At the rev-vdW-DF2 level, Nb2SSe2Te (space group P3m1) shows an average volume per atom of 22.5 Å³ per atom.
According to PBE+D3(BJ), CdBiO2Cl (space group P21/m) (-1% uniaxial deformation along [001]) has a computed VBM–CBM gap of 2.96 eV.
According to DFT-LDA, ordered Mg0.5Cd0.5S (space group P3m1) has an average volume per atom of 23.0 Å³ per atom.
At the PBE+U level, Rb3ScV2O8 (space group P-3m1) shows a net spin moment of 0.00 μ_B/atom.
According to GGA-PBEsol, PbTiO3 (space group Amm2) has an average volume per atom of 12.3 Å³ per atom. Experiment gives PbTiO3 (P4mm) a volume of 12.67 Å³/atom (158 K, diffraction).
According to r²SCAN, ordered Sn0.25Ge0.25Si0.5O2 (space group P3) (external pressure of 2 GPa) (remark: doubtful) has a directional harmonic mean hole mass ⟨1/mh*⟩⁻¹ of 2.358 m_e.
At the GGA-PBEsol level, monoclinic NaOH (space group P21/m) (+0.75% biaxial strain in the (010) plane) shows an average volume per atom of 10.5 Å³ per atom. As measured, unstrained NaOH (P21/m) has a volume of 10.98 Å³/atom (diffraction).
At the GGA-PBEsol level, PbCaHf2O6 (space group P4/mmm) shows a frequency of the lowest Γ-point optical mode (negative values denote imaginary frequencies) of -195.7 cm-1.